First-principles data

Compound	Symmetry	Case	observed	Method	Remark	Result
gallium fluoride	No. 221	-	-	GGA-PBEsol	doubtful	hole mass (harmonic mean over directions) 3.015 m_e
InGaAlP3	No. 44	point defect In_Ga^{×}, 30-atom host supercell	-	PBE0@PBE	-	calculated widest gap near the Fermi level 2.849 eV; calculated gap between filled and empty levels 2.849 eV
HgZnSSe	P3m1	(11-20) surface, 8.1 Å film	-	SevenNet-l3i5 (machine-learned potential)	-	surface energy 0.15 J/m²
ZrTiS4	P-3m1	neutral Ti vacancy, 24-atom cell	-	DFT-LDA	doubtful: the moment doesn't fit the electron count, so bands are partly filled on this k-mesh	net spin moment of the cell 0.957 μB; largest spin moment on one atom 0.086 μB
Sr2Sc2CAs2	No. 187	point defect V_Sr^{×}, 28-atom host supercell	-	DFT-LDA	-	density of states within about 0.4 eV of the Fermi level 0.428 states/eV per atom
ordered PbS0.25Se0.25Te0.5	No. 2	-	-	GGA-PBEsol	-	volume 30.1 Å³ per atom
Si5C3Ge2	No. 8	point defect B_C (site 2 of 3), B doping level: 16.7%	-	GFN1-xTB (tight binding)	-	density of states within about 0.4 eV of the Fermi level 0.109 states/eV per atom
WNbTe4	-	neutral Nb vacancy in a sheet, 36-atom cell	-	r²SCAN	-	work function 4.80 eV
PbGeO3	C2/m	neutral H interstitial, 30-atom cell	PbGeO3 (phase not stated): optical gap 3.94 eV (powder, nanostructure, flower-like microstructures of nanorods 100-300 nm wide, optical absorption edge)	WC	-	calculated widest gap near the Fermi level 1.080 eV; calculated gap between filled and empty levels 0.000 eV
HgZn2S2Se	No. 156	point defect Al_Hg (next to 1 S and 3 Se), Al doping level: 16.7%	-	PBEsol0	-	calculated widest gap near the Fermi level 0.416 eV; calculated gap between filled and empty levels 0.000 eV
LaIrP	I41md	(110) surface, 5.8 Å film	-	optB88-vdW	-	work function 3.46 eV
PtCuAl3	P3m1	(11-20) surface, 6.4 Å film	-	GGA-PBE	-	work function 4.58 eV
HfZr2N3	P-3m1	Cl substituting for N (next to 3 Hf and 3 Zr), 1 in 12	-	GGA-PBE	-	density of states within about 0.4 eV of the Fermi level 0.326 states/eV per atom
wurtzite indium phosphide	-	-	InP (F-43m): volume 25.41 Å³/atom (diffraction)	Vashishta (force field)	-	volume 25.8 Å³ per atom
Ca2Mg4AsBi3	No. 156	point defect V_Bi^{×} (site 3 of 3), pure-element reservoirs, 30-atom supercell	-	GGA-PBEsol	-	defect formation energy 2.67 eV
Co2Ni2Cu	No. 71	-	-	GGA-PBEsol	-	volume 10.6 Å³ per atom
FePtNi2	No. 47	-	-	vdW-DF-cx	doubtful: it includes the strain energy of another functional's geometry	energy of formation -0.07 eV per atom
ordered Cd0.5Zn0.5S0.5Se0.5	No. 160	point defect V_Cd^{×}, 28-atom host supercell	-	GGA-PBE	doubtful: the moment doesn't fit the electron count, so bands are partly filled on this k-mesh	net spin moment of the cell 0.605 μB; largest spin moment on one atom 0.186 μB
TiGeSi	No. 43	(100) slab, 6.2 Å thick	-	GGA-PBEsol	doubtful: it includes the strain energy of another functional's geometry	surface energy 2.07 J/m²
cubic Ag2O	Pn-3m	(111) surface, 8.1 Å film	-	r²SCAN	-	electron affinity 4.44 eV
B4 zinc oxide	-	(10-10) slab, 14.2 Å thick	-	Tersoff (force field)	-	surface energy 0.59 J/m²
Fe2P-type Pt2Ge	-	(10-10) slab, 11.9 Å thick	-	r²SCAN	-	calculated band gap 0.00 eV
β-yttrium disilicate	No. 12	-	volume 12.92 Å³/atom (280 K, diffraction)	TPSS	-	volume 13.2 Å³ per atom
germanium phosphide	No. 12	-	band gap 0.9 eV	optB86b-vdW	-	calculated smallest direct gap 0.359 eV
rock-salt lead sulfide	-	(001) slab, 14.7 Å thick	-	GGA-PBE	-	surface energy 0.20 J/m²
TiTaSi4	No. 11	(010) slab, 7.2 Å thick	-	DFT-LDA	-	calculated band gap 0.00 eV
Si2GeSn	P3m1	(11-20) surface, 8.2 Å film, hydrogen-capped	-	HSEsol	-	electron affinity 3.19 eV
MnFeGaBi	Pmn21	(100) surface, 8.2 Å film	-	GGA-PBEsol	-	surface energy 1.07 J/m²
niobium monoxide	No. 221	-	-	WC	-	density of states within about 0.4 eV of the Fermi level 0.387 states/eV per atom
Mn3Ge	P63/mmc	-	-	GGA-PBE	-	energy of formation -0.07 eV per atom
MgAgAs-type LuNiSb	-	point defect Hf_Lu, 1 in every 8 substituted	-	revPBE	doubtful: it includes the strain energy of another functional's geometry	substitution energy 0.76 eV
ZrCu2Cd	No. 225	point defect Au_Cu, 1 in every 16 substituted	-	GGA-PBE	-	substitution energy -0.49 eV